Calculated properties

Compound & Space group & System & Functional & Remark & Theoretical electronic band gap [eV] & observed \\
\hline
Li$_3$La$_3$W$_2$O$_{12}$ & Ia-3d, #230 & - & hybrid DFT (HSE06) & - & 4.70 & - \\
trilithium vanadate (Li$_3$VO$_4$) & I-42m, #121 & - & DD-r²SCANH & - & 7.54 & Li3VO4 (Pmn21): optical gap 3.87 eV (single crystal, UV-visible transmission edge) \\
Cu$_2$FeInSe$_4$ & I-42m, #121 & - & hybrid DFT (HSE06) & - & 1.14 & - \\
Cu(N$_2$)(PF$_6$) & P2$_1$3, #198 & - & hybrid DFT (HSE06) & - & 5.79 & - \\
RbAlTe2 & I4/mcm & - & hybrid DFT (HSE06) & - & 2.62 & - \\
Ga$_2$Sb$_4$O$_9$ & P-42$_1$c, #114 & - & r²SCAN+rVV10 & - & 1.92 & - \\
ZrGeTe & P4/nmm, #129 & no spin & r²SCAN+rVV10 & - & 0.00 & ZrGeTe (tetragonal ZrSiS-type (PbFCl-type), P4/nmm): band gap 0 eV (metallic, no gap) \\
MnGeO$_3$(SO$_4$) & P-3, #147 & - & r²SCAN+rVV10 & - & 1.71 & - \\
Ca$_3$CoO$_4$ & I-43m, #217 & - & hybrid DFT (HSE06) & - & 4.19 & - \\
BeAl27C20As & Cm & - & G0W0 with spin-orbit coupling & - & 1.65 & - \\
Ca$_2$Hf$_3$O$_8$ & P-1, #2 & - & hybrid DFT (HSE06) & - & 5.61 & - \\
GaAlO$_3$ & P2$_1$/c, #14 & - & hybrid DFT (HSE06) & - & 5.92 & GaAlO3 (alloy, R-3c): band gap 6.45 eV (film, XPS energy-loss onset) \\
forsterite (dimagnesium silicate) & Pnma, #62 & - & HSEsol & - & 6.71 & band gap 8.4 eV (forsterite, single crystal) \\
W$_3$TeS$_5$ & Cmc2$_1$, #36 & - & hybrid DFT (HSE06) & - & 1.35 & - \\
KBa$_3$TaO$_6$ & R-3c, #167 & - & hybrid DFT (HSE06) & - & 5.03 & - \\
CsBiHf$_2$S$_6$ & C2/m, #12 & - & hybrid DFT (HSE06) & - & 1.99 & - \\
K$_3$RaSrBi$_3$S$_8$ & R-3m, #166 & - & G0W0 with spin-orbit coupling & - & 2.19 & - \\
MgPdSe$_2$ & P4$_2$/mmc, #131 & - & hybrid DFT (HSE06) & - & 1.19 & - \\
KCuGeP$_2$ & I-4m2, #119 & - & hybrid DFT (HSE06) & - & 0.00 & - \\
Ac$_2$MgHfTe$_6$ & P2$_1$/c, #14 & - & DD-RSH-CAM with spin-orbit coupling & - & 1.16 & - \\
LiLu$_2$I$_3$ & I4/mmm, #139 & - & DFT (r2SCAN) & - & 0.46 & - \\
Co15V(TeO3)8F16 & P1 & - & r²SCAN+U & - & 1.34 & - \\
Mg$_{13}$Zn$_{13}$In$_2$Te$_{14}$Se$_{14}$ & R3, #146 & - & HSEsol & - & 1.31 & - \\
TlDy$_4$In$_3$Se$_8$ & R-3m, #166 & - & hybrid DFT (HSE06) & 4f levels left out & 1.24 & - \\
GaC$_2$H$_6$TeBr & P1, #1 & - & hybrid DFT (HSE06) & - & 2.71 & - \\
Ca$_2$CdO$_3$ & C2/c, #15 & - & DFT (r2SCAN) & - & 2.67 & - \\
Ag16BiGa7B8O32 & I-4 & - & r²SCANh & - & 1.21 & - \\
GdBiV$_5$O$_{14}$(PO$_4$) & P1, #1 & - & hybrid DFT (HSE06) & - & 3.96 & - \\
CuVO$_3$ & C2/m, #12 & - & hybrid DFT (HSE06) & - & 2.18 & - \\
InGaAs2 & P-42c & - & hybrid DFT (HSE06) & - & 0.69 & Ga0.5In0.5As (alloy): band gap 0.8 eV (polycrystal, 100 K, direct, n = 5e16 to 2.5e18 cm-3, photoconductivity) \\
B2 ScPt & Pm-3m & - & DFT (r2SCAN) & - & 0.00 & band gap 0 eV (CsCl type, a metal, no gap) \\
Al$_2$Nb$_3$SeI$_{13}$ & P1, #1 & - & hybrid DFT (HSE06) & - & 1.30 & - \\